Simulation summary

| crystal | symmetry | case | experiment | theory | remark | result |
|---|---|---|---|---|---|---|
| GeSi5 | #156 | -1% uniaxial strain along [0001] | - | GFN1-xTB (tight binding) | - | calculated energy band gap 0.4 eV |
| GeSb2Te4 | R-3m | - | - | r2SCAN | - | mean atomic volume 30 Å³ per atom |
| nickel oxide | #225 | +1.6% biaxial strain in the (110) plane | unstrained NiO (Fm-3m): ordered moment 2.2 μB (for Ni, 300 K, magnetic X-ray scattering) | PBE | not the ground state | DOS within ~0.2 eV of E_F 0.506 states/eV per atom; average electron speed at the Fermi level 2.766 10⁵ m/s; spin polarization near the Fermi level 9.09 %; highest spin moment of any atom 1.492 Bohr magnetons |
| Bi2BrO4Pr | #123 | on the lattice of PrBi2O4I | - | r2SCAN | - | DOS within ~0.2 eV of E_F 0.297 states/eV per atom; spin polarization near the Fermi level 91.83 %; highest spin moment of any atom 1.773 Bohr magnetons |
| Ge2SbScTe5 | #156 | +1.5% biaxial strain in the (0001) plane, other dimensions held | - | rev-vdW-DF2 | - | mean nearest-neighbour distance 2.953 Å; min. Te–1NN distance 2.900 Å; largest Te–ligand distance in the first coordination shell 3.282 Å |
| Nb2S5Se2TeW2 | #6 | +1.12% shear strain between [010] and [100] | - | r²SCAN+D3(BJ) | - | DOS within ~0.4 eV of E_F 0.316 states/eV per atom; energy difference ΔE with respect to the unstrained lattice 0.542 meV per atom; shear stress τ 0.739 GPa |
| nickel diarsenide | #225 | - | - | r2SCAN | - | softest optical mode frequency at q = 0 (negative if unstable) 156.5 1/cm |
| AgAl5Ti2 | #3 | - | - | PBEsol | - | DOS within ~0.2 eV of E_F 0.649 states/eV per atom |